TaPdZn2(110) [P4/mmm, no. 123], 6.1-Å-thick slab by HSE12 (remark: doubtful: it includes the strain energy of another functional's geometry) -> E_surf 1.90 J m-2
VRu4Ge3(100) [I4/mmm, no. 139], 6.3-Å-thick slab by HSE06 (remark: doubtful: it includes the strain energy of another functional's geometry) -> E_surf 1.81 J m-2
MgCd2STe2(010) [Cm, no. 8], 4.4-Å-thick slab by PET-MAD-S 1.6 (machine-learned potential) -> E_surf 0.28 J m-2
Al4Co4Ni4Cu3Ag [Immm, no. 71] by MACE-MPA-0 (machine-learned potential) -> volume per atom 12.0 Å^3/atom
HfZr3S4Se4 [P1, no. 1], neutral selenium vacancy (VSe) (site 4 of 4), periodic cell with 24 atoms by r2SCAN+D3(BJ) (remark: doubtful: the moment doesn't fit the electron count, so bands are partly filled on this k-mesh) -> net magnetic moment of the simulation cell (spin only) 1.742 μ_B, largest local spin magnetic moment μ_spin 0.253 μ_B
Ag3Cu7(110) [Pmmm, no. 47], 6.1-Å-thick slab by r2SCAN -> nearest-neighbor distance averaged over all atoms 2.508 Å, minimum nearest-neighbour distance 2.375 Å
LiBa3Ru2O9 [P-3m1], neutral Ba vacancy (site 2 of 2), 30-atom cell by PBEsol+DMFT -> largest persistent d-electron local moment in the paramagnet 1.492 μ_B, instantaneous d-shell moment (maximum over sites) 2.135 μ_B
Zr3Ge2 [P4/mbm] by WC -> E_f -0.90 eV atom⁻¹
SrScPt2Zn(100) [I-4m2, no. 119], 10.4-Å-thick slab by HSE12s -> DOS within ~0.2 eV of EF 0.340 states/eV per atom
Mn3WO6 [R-3, no. 148] by PBEsol+SOC (remark: not the ground state) -> largest local spin magnetic moment μ_spin 4.389 μ_B, maximum on-site orbital magnetic moment (absolute value) 0.036 μ_B [experimental value: Mn3WO6 (Ni3TeO6-type, R3): ordered moment 4.4 μB (for Mn, 5 K, neutron powder diffraction)]
Co4PtNi8 [C2/m] by r2SCAN -> volume per atom 11.0 Å^3/atom
BaAgInP2 [C2/m], neutral P vacancy (3-fold site), 30-atom cell, from the pure elements by PBEsol (remark: doubtful) -> E_form 1.11 eV
Sr3MgAl8 [R3m, no. 160], neutral strontium-on-magnesium antisite defect (SrMg), periodic cell with 48 atoms by r2SCAN -> DOS within ~0.4 eV of EF 0.494 states/eV per atom
SrCa2Ga2 [P4/mbm] by HSE06 -> calculated energy band gap 0.00 eV
Ir2Ni4GaSi [P-4m2] by r2SCAN+rVV10 -> DOS within ~0.4 eV of EF 0.730 states/eV per atom, spin polarization near the Fermi level -49.87 %, largest local spin magnetic moment μ_spin 0.813 μ_B
2H-tungsten telluride, two-dimensional crystal, 2L by r2SCAN -> EA 3.69 eV